First-principles data

We ran r²SCAN on NiCoFe5Mn [Immm] (-3% equibiaxial strain in (001)) and found that its calculated band gap Eg is 0.00 eV. When Ga2Al3NSb4 [R3m] is calculated with HSE06, the calculated band gap Eg is 0.00 eV. We ran r²SCAN on Sb4As2SeS2 [P1] (P1 ordered phase) and found that its calculated band gap Eg is 0.00 eV. When Pb3Zn5S6Te2 [P3m1] is calculated with HSE06 (remark: doubtful: so small a gap may close between the k-points), the calculated band gap Eg is 0.07 eV. We ran HSE06 on BiZr2As [R-3m] and found that its calculated band gap Eg is 0.00 eV. When Ga5P3As2 [C2] is calculated with HSE06, the calculated band gap Eg is 2.15 eV. Experimentally, GaAs0.4P0.6 (alloy, F-43m) has a band gap of 2.1 eV (300 K). When Mg2Sn3Se2Te3 [Immm] (+1.5% biaxial strain in (001), no Poisson relaxation) is calculated with PBE0, the calculated band gap Eg is 1.32 eV. When FePd5Sb [P4/mmm] (-0.75% uniaxial strain along [110]) is calculated with HSEsol, the calculated band gap Eg is 0.00 eV. We ran B3LYP on rutile SnO2 (+3% biaxial strain in (100), no Poisson relaxation) and found that its calculated band gap Eg is 2.42 eV. As measured, unstrained SnO2 (P42/mnm) has a band gap of 3.5 eV (approximate). When C8H6O2 [P2_1/c] is calculated with SCC-DFTB+LJ (tight binding), the calculated band gap Eg is 3.48 eV. We ran HSE06@PBE on ZnAg2O4 [I4_1/a] and found that its calculated band gap Eg is 2.08 eV. We ran HSE06 on YLi2AsO4 [P2/m] and found that its calculated band gap Eg is 2.41 eV.